First-principles data

r2SCAN gives AgY2F8 (C2/m, monoclinic) (cell parameters taken from La2AgF8) an average nearest-neighbor distance ⟨d_NN⟩ of 2.201 Å and an average distance from the Y site to its 8 nearest neighbors of 2.361 Å. HISS predicts that Al3CuHf3Si2 (P-62m, hexagonal) has a near-Fermi-level density of states (DOS, window half-width ≈ 0.2 eV) of 0.199 states/eV per atom. r2SCAN gives Cs2Be2PAs (P-6m2) a wavenumber of the lowest-lying optical phonon at the Brillouin zone centre (negative if imaginary) of 41.85 1/cm, a directionally averaged lattice thermal conductivity κ_L at room temperature of 8.870 W/m·K, an in-plane (⊥ c) lattice thermal conductivity at room temperature of 12.05 W/m·K and an isotropic average of the lattice thermal conductivity tensor at room temperature in the absence of isotopic disorder of 8.870 W/m·K. HSE06 gives ZnMgO2 (R3m, rhombohedral) a computed E_g^dir of 3.385 eV. Experimentally, ZnMgO2 (alloy, P63mc) has a band gap of 4.5 eV (film). LDA gives TiCuAl (P63/mmc) a wavenumber of the lowest-lying optical phonon at the Brillouin zone centre (negative if imaginary) of 111.1 1/cm. HSEsol gives TiMoPt2Al4 (Pmmm) an average volume per atom of 15 Å^3/atom. PBEsol gives GaBa2O3Cl (P4/nmm, tetragonal) (cell parameters taken from Ba2InO3Cl) a wavenumber of the lowest-lying optical phonon at the Brillouin zone centre (negative if imaginary) of -120.5 1/cm, an orientationally averaged electronic relative permittivity ε_r,∞ of 4.420, a direction-averaged n(0) of 2.102 and a n_e − n_o of -0.134. GW (G₀W₀@HSE06) predicts that ScBS3 (C2/m) has a computed bandgap energy of 2.4 eV. PET-OMat-S (machine-learned potential) predicts that HgIn2SeTe3 (P1) (remark: without LO-TO splitting) has a top zone-centre optical mode of 181 1/cm. BEEF-vdW predicts that MoVNb2C4 (R3m, rhombohedral) has an average volume per atom of 11 Å^3/atom. r2SCAN+D3(BJ)-ATM gives CdCa2SO6 (R-3, rhombohedral) a wavenumber of the lowest-lying optical phonon at the Brillouin zone centre (negative if imaginary) of 133.7 1/cm, an orientationally averaged electronic relative permittivity ε_r,∞ of 3.914, a direction-averaged n(0) of 1.978 and a n_e − n_o of -0.043. HSE06 gives Al3N2Sb (I-4m2, tetragonal) an average volume per atom of 15 Å^3/atom.